DFT results

DFT-LDA predicts that the (010) ordered PtGe0.5Si0.5 surface (space group Pmc21) (film thickness 11.9 Å) has a mean distance to the nearest neighbour of 2.388 Å, a distance between the film's outermost nuclei of 10.43 Å and a shortest distance between two atoms of 2.313 Å.

DFT (PBE) predicts that orthorhombic Co2C (space group Pnnm) (under +3.6% of biaxial strain in the (001) plane) has a lattice constant a of 4.516 Å, a lattice constant b of 4.519 Å and a lattice constant c of 2.788 Å. Measurements on Co2C (Pnnm) find a = 4.465 Å (powder, on the paper's own axes).

r2SCAN+D3(BJ)-ATM gives MgZn4S3O2 (space group Imm2) a hole mass (harmonic mean over directions) of 0.547 m_e and an energy of mixing from MgZn4O5 and MgZn4S5 in the Imm2 structure of 65.33 meV/atom.

DFT (PBEsol) predicts that the (11-20) ordered In0.5Ga0.5P0.5As0.5 surface (space group P3m1) (film thickness 4.1 Å) has a surface energy of 0.4 J/m².

r2SCAN meta-GGA predicts that the (010) thenardite-type disilver sulfate surface (film thickness 8.5 Å) has an electron affinity of 4.7 eV.

PET-MAD-S 1.6+D3(BJ) (machine-learned potential) predicts that a 2D form of ordered Mg0.5Zn0.5Cl2 (space group P2/m) (number of layers: 2) has a cleavage energy of 0.2 J/m².

PBE+D3(BJ) predicts that diantimony triselenide (space group Pnma) (remark: doubtful: the k-points may have missed a band edge, or a crossing of bands) has a mean electron effective mass of 0.50 electron masses. In experiments on Sb2Se3 (Pnma), the electron mass is 2.2 m_e.

DFT (PBE) predicts that the (11-20) scandium orthoaluminate surface (space group R3c) (film thickness 10.2 Å) has a surface energy of 1.5 J/m².

DFT (PBEsol) predicts that the point defect Vac_Al^{0} in ordered Ga0.5Al0.5P (space group P3m1) (36-atom supercell, referenced to the pure elements) has a formation energy of 4.9 eV.

PBE+D3(BJ) predicts that Al2NP (space group R3m) has a volume of 15 Å³ per atom.

DFT (PBEsol) gives K2Na4MnCl8 (space group I4/mmm) a longitudinal speed of sound in a polycrystal of 3.983 km/s, a transverse speed of sound in a polycrystal of 2.200 km/s and an elastic Debye temperature of 245.5 K.

PET-OMat-S (machine-learned potential) gives the point defect B_Ga in ordered Ga0.25Al0.75 (space group C2/m) (site fraction 1/9) a substitution energy of 1.8 eV.

r2SCAN meta-GGA predicts that In2AlN3 (space group P3m1) has a lattice constant a of 3.397 Å and a lattice constant c of 16.63 Å.

rVV10 gives the point defect Sb_Se in ordered W0.25Mo0.75Se0.5Te1.5 (space group Imm2) (site fraction 1/4) a substitution energy of 1.5 eV.

WC predicts that a neutral vanadium antisite on the Hf site in C15 HfV2 (supercell size: 24 atoms) has a density of states within about 0.4 eV of the Fermi level of 1.988 states/eV per atom.

HSE06@PBE gives a 2D form of magnesium aluminium hydride an ionization potential of 8.7 eV.

DFT (PBEsol) gives the point defect Ge_Si^{0} (next to 2 Ge and 2 Si) in Ge2Si (space group C2/m) (supercell size: 36 atoms) a mean outward shift of the defect site's first shell of neighbours of 0.040 Å and a largest shift of a host atom of 0.041 Å.

DFT (PBEsol) gives the (11-20) ordered ZnS0.5Se0.5 surface (space group R3m) (film thickness 3.9 Å) a surface energy of 0.4 J/m².

r2SCAN meta-GGA predicts that the (100) ordered Na0.5Li0.5GaTe2 surface (space group I-4) (film thickness 6.8 Å) (remark: doubtful: it includes the strain energy of another functional's geometry) has a surface energy of 0.3 J/m².

DFT (PBE) gives Zn6TeSO4 (space group Cm) a mean electron effective mass of 0.12 electron masses.

DFT (PBE) predicts that a (001)-oriented slab of lanthanum monoselenide (approximately 9 Å thick, with Mn on the outermost La sites) has a net magnetic moment of 1.6 μB per atom.

optB88-vdW predicts that the (001) surface of Ni2Cu3 (space group Immm) (6.2 Å film) (remark: doubtful) has a density of states within about 0.2 eV of the Fermi level of 0.972 states/eV per atom.

WC predicts that the (100) TiCrO4 surface (space group Pmn21) (film thickness 5.8 Å) has a calculated band gap of 0.3 eV.

DFT-LDA gives NaLaCd4P4 (space group P2/m) a hole mass (harmonic mean over directions) of 0.177 m_e.